First-principles data

1. Li2ZnSiS4 in I-4: DFT-HSE06 average volume per atom 19.5 Å^3/atom
2. PtBiSb in P213, #198: DFT-r2SCAN average volume per atom 24.4 Å^3/atom
3. Ti5GaSb2 in I4/mcm, #140: PET-OMat-S (machine-learned potential) average volume per atom 17.8 Å^3/atom
4. diantimony tritelluride (Sb2Te3) in P-3m1, #164: r2SCAN+D3(BJ) average volume per atom 33.3 Å^3/atom; vs experimental value: Sb2Te3 (R-3m): volume 31.24 Å³/atom (diffraction)
5. pyrite-type PbO2 in Pa-3: r2SCAN+rVV10 average volume per atom 12.8 Å^3/atom; vs experimental value: PbO2 (P42/mnm): volume 13.88 Å³/atom (diffraction)
6. Y2ScN3 in P-3m1, #164: DFT-PBEsol average volume per atom 13.2 Å^3/atom
7. Zr4Cu4AlGa3 in P-43m: r2SCAN+SOC average volume per atom 17.7 Å^3/atom
8. ScSi in Pnma: DFT-PBEsol average volume per atom 17.6 Å^3/atom
9. LaAu in Pnma: DFT-PBEsol average volume per atom 26.4 Å^3/atom
10. Zr4P3O in Cmmm, #65: DFT-r2SCAN average volume per atom 16.9 Å^3/atom
11. Gd4MnFe3Si4 in I-42m: MACE-MPA-0 (machine-learned potential) average volume per atom 18.1 Å^3/atom
12. Ta6OsRu in C2/m, #12: DFT-PBEsol average volume per atom 16.5 Å^3/atom
13. Rb2K2Zn2SiGe in Amm2: vdW-DF2 average volume per atom 35.4 Å^3/atom
14. Cd3Zn2TeSe4 in Cm, #8: DFT-r2SCAN average volume per atom 27.3 Å^3/atom
15. Au4Ag2LiCd2 in Cm, #8: PET-OMAD-S (machine-learned potential) average volume per atom 17.0 Å^3/atom
16. HgZnSSe in Cm, #8: DFT-HSE06 average volume per atom 24.5 Å^3/atom
17. γ′-Pt3Al: DFT-PBEsol average volume per atom 14.5 Å^3/atom
18. Ru2RhAl3 in P4/mmm, #123: PET-OMat-S (machine-learned potential) average volume per atom 13.5 Å^3/atom
19. CuHg2GaTe4 in I-42m: SevenNet-0 (machine-learned potential) average volume per atom 32.2 Å^3/atom
20. MgSn4Te5 in R-3m, #166: DFT-PBEsol average volume per atom 30.2 Å^3/atom
21. Ni5AlSeS in Cmcm, #63: r2SCAN+rVV10 average volume per atom 13.9 Å^3/atom
22. BaRhCu2 in R3m, #160: DFT-PBEsol average volume per atom 21.1 Å^3/atom
23. Tl2ZrBr6 in R-3: r2SCAN+rVV10 average volume per atom 31.8 Å^3/atom
24. VS2H in R3m, #160: vdW-DF2 average volume per atom 14.7 Å^3/atom
25. Ni2InSn2 in Pmmn, #59: DFT-PBEsol average volume per atom 17.8 Å^3/atom
26. Hf3TiN in Pm-3m, #221: SevenNet-0 (machine-learned potential) average volume per atom 18.1 Å^3/atom
27. FeCu4Se3S in Cm: MACE-MPA-0 (machine-learned potential) average volume per atom 19.0 Å^3/atom
28. CoNi5Cu10 in Cmmm, #65: PET-OMat-S (machine-learned potential) average volume per atom 11.4 Å^3/atom
29. ScGaAl2N4 in Pm, #6: DFT-r2SCAN average volume per atom 11.6 Å^3/atom
30. hexagonal Ni3Sn: DFT-PBEsol average volume per atom 12.4 Å^3/atom; vs experimental value: volume 12.89 Å³/atom (diffraction)
31. Ti5Zn4Al in P4/mmm, #123: DFT-PBEsol average volume per atom 15.0 Å^3/atom
32. U2OsAl3 in P63/mmc, #194: mBEEF (remark: doubtful) average volume per atom 17.5 Å^3/atom